| Crystal | Symmetry | Functional | Remark | ω_max(Γ) [cm^-1] | experiment |
|---|---|---|---|---|---|
| CuO (copper(II) oxide) | P42/mmc | r2SCAN | without LO-TO splitting | 542 | CuO (monoclinic tenorite, C2/c): highest zone-centre phonon = 633.5 cm⁻¹ (powder, in situ Raman) |